{"formula": "monoclinic Ba2SnO4", "sg": "P2_1/m, no. 11", "case": "at 4 GPa", "xc": "MACE-MPA-0 (machine-learned potential)", "volume [Å³ per atom]": 19.1, "observed": "Ba2SnO4 (I4/mmm) at ambient pressure: volume = 16.17 Å³/atom (diffraction)"}